Calculated properties

Crystal; Symmetry; Case; Functional; Remark; Result; experiment
hexagonal ZrFe₆Ge₆; P6/mmm; -; DFT-LDA; -; "density of states within about 0.4 eV of the Fermi level 1.039 states/eV per atom; spin polarisation near the Fermi level -43.25 %; largest spin moment on one atom 1.202 μB"; ordered moment 1.96 μB (for Fe, 2 K, powder neutron diffraction)
half-Heusler ScAuSn; -; -; GGA-PBEsol; -; volume 22.1 Å³/atom; volume 22.04 Å³/atom (diffraction)
monoclinic YInB₂N₄; Cm; -; PET-OMAD-S+D3(BJ) (machine-learned potential); -; volume 11.8 Å³/atom; -
(112̄0)-oriented trigonal ordered In₀.₅Ga₀.₅P surface; P3m1; slab thickness = 4.0 Å; HSE; -; electron affinity 3.46 eV; -
HfCoSi; -; (110) film, about 8 Å thick, orientation given in the ordered crystal's axes, with platinum in place of the outermost cobalt; HSE; doubtful: this k-mesh is coarse for a metal; work function 4.24 eV; -
(010)-oriented monoclinic ordered Mg₀.₅Zn₀.₅O surface; C2/m; slab thickness = 7.5 Å; PW91; -; electron affinity 3.50 eV; -
trigonal Sc₂Ge₂S₅; P3̄m1; sheet, 1 layer thick; vdW-DF-cx; -; energy of formation -1.34 eV/atom; -
A15 Mo₃Os; -; neutral vacancy on the Mo sublattice, osmium-rich, 32 atoms/cell; r²SCAN; -; defect formation energy 2.51 eV; -